Calculated properties

According to MACE-MPA-0 (machine-learned potential), In4MgP4O [P-43m, No. 215] has a cell volume per atom of 20.9 Å3/atom. According to LDA, Zr6CN3 [R3] (+2.25% uniaxial strain along [0001]) has a cell volume per atom of 14.2 Å3/atom. At the MACE-MPA-0 (machine-learned potential) level, 4H-zinc monoselenide [P63mc, No. 186] shows a cell volume per atom of 23.8 Å3/atom. Measurements on ZnSe (F-43m) find a volume of 22.76 Å³/atom (diffraction). According to GFN1-xTB (tight binding), AlGa6P7 [R3m, No. 160] has a cell volume per atom of 22.3 Å3/atom. According to PET-OMat-S (machine-learned potential), WTi3Si4 [Pm] (+0.5% uniaxial strain along [100]) has a cell volume per atom of 14.7 Å3/atom. According to PBE, Zn7MgO8 [R3m, No. 160] has a cell volume per atom of 12.4 Å3/atom. According to PBE, TaMoIn6 [P4/mmm] has a cell volume per atom of 21.0 Å3/atom. According to PET-OMat-S (machine-learned potential), MnFe7 [P2/m] (+3% biaxial strain in the (001) plane) has a cell volume per atom of 11.7 Å3/atom. According to PBEsol, NbTaSe8 [P422, No. 89] (biaxially strained by +0.8% in the (001) plane) has a cell volume per atom of 22.4 Å3/atom. According to SevenNet-0 (machine-learned potential), Mg4As2O9 [P-3, No. 147] (under an applied pressure of 2 GPa) has a cell volume per atom of 10.1 Å3/atom. According to PBEsol+D3(BJ), Sn2SSe3 [P-3m1, No. 164] (P-3m1 ordering, 12% unlike pairs) (remark: doubtful: it relaxed to a cell whose proportions differ from the given one's by over 8%) has a cell volume per atom of 23.3 Å3/atom. According to PET-OMat-S (machine-learned potential), RbAgCuBr4 [I-4m2] has a cell volume per atom of 37.0 Å3/atom. According to PBEsol, rock-salt barium monosulfide (biaxially strained by +0.5% in the (001) plane) has a cell volume per atom of 32.5 Å3/atom. Experimentally, unstrained BaS (Fm-3m) has a volume of 32.58 Å³/atom (diffraction). At the PBEsol level, Al2InSb3 [P3m1, No. 156] shows a cell volume per atom of 31.8 Å3/atom. At the GFN1-xTB (tight binding) level, Ge3C [P63mc, No. 186] shows a cell volume per atom of 18.6 Å3/atom. According to PBEsol, Pb2GeSe3 [P3m1, No. 156] has a cell volume per atom of 26.0 Å3/atom. At the PBEsol level, FeCoTe2 [Imm2] (-1.2% biaxial strain in the (001) plane) shows a cell volume per atom of 16.9 Å3/atom. According to PBE, Pt3LaB [P6/mmm, No. 191] (biaxially strained by +1.6% in the (0001) plane) has a cell volume per atom of 17.2 Å3/atom. At the PET-OMat-S (machine-learned potential) level, B2NAs [R3m] shows a cell volume per atom of 9.9 Å3/atom. According to PET-OMAD-S (machine-learned potential), TiCs2BrI5 [I4mm, No. 107] has a cell volume per atom of 39.3 Å3/atom. According to MACE-MPA-0 (machine-learned potential), T-phase silver metaniobate (biaxially strained by +2% in the (001) plane) has a cell volume per atom of 13.1 Å3/atom. Experimentally, unstrained AgNbO3 (Pbcm) has a volume of 12.15 Å³/atom (292 K, diffraction). According to MACE-MPA-0 (machine-learned potential), Mo4W [Fmmm, No. 69] (biaxially strained by -1% in the (001) plane) has a cell volume per atom of 15.6 Å3/atom. According to PBEsol, rock-salt PbTe [Fm-3m] has a cell volume per atom of 33.2 Å3/atom. Measurements on PbTe (Fm-3m) find a volume of 33.90 Å³/atom (diffraction). At the MACE-MPA-0 (machine-learned potential) level, hafnium zirconate [Pc, No. 7] shows a cell volume per atom of 11.5 Å3/atom.